compound, symmetry, case, lab value, method, remark, static dielectric constant κ
tetragonal RbMgH2F, P4/mmm, -, -, PBEsol, -, 8.4
SrZnC2O6, R-3, -, -, r²SCAN+D3(BJ), -, 11.8
trigonal In2Ga5AlP8, P3m1, -, -, PBEsol, doubtful, 12.5
Zn3SSe2, Cc, -, -, r2SCAN, -, 9.2
Ba2ScSbO6, Fm-3m, "+2.25% biaxial strain in the (001) plane, other dimensions held", unstrained Ba2ScSbO6 (tetragonal): static permittivity = 24.3 (at 1 MHz), PBEsol, -, 30.0
monoclinic niobium pentoxide, C2/m, +1.6% uniaxial strain along [100], unstrained Nb2O5 (amorphous): static permittivity = 40, r2SCAN, -, 38.4
clinoenstatite-type magnesium metagermanate, -, -, "MgGeO3 (Pbca): static permittivity = 6.8 (polycrystal, microwave dielectric measurement)", PBEsol, -, 8.7
monoclinic BiInS3, P2_1/m, -0.8% biaxial strain in the (010) plane, -, r2SCAN, -, 34.5
orthorhombic cadmium diphosphide, -, "-1.5% uniaxial strain along [010], other dimensions held", -, PBEsol, -, 11.5
tetragonal LuZnAsO, P4/nmm, -, -, PBEsol, doubtful, 27.7
orthorhombic selenium trioxide, Pnna, -, -, r2SCAN, -, 14.4
Mg2CdZnSe4, Pmm2, -, -, PBEsol, -, 8.8
monoclinic CaGe2O5, -, "-3% uniaxial strain along [010], other dimensions held", "unstrained CaGe2O5 (phase not stated): static permittivity = 10.9 (ceramic, at 10 GHz)", PBEsol, -, 11.9
brookite titanium dioxide, Pbca, -, static permittivity = 78 (brookite), r²SCAN+D3(BJ)-ATM, -, 59.2
orthorhombic BaAlInSe2Te2, Ama2, -, -, PBEsol, -, 11.6
monoclinic PbCd3S4, Cm, -, -, PBEsol, -, 14.8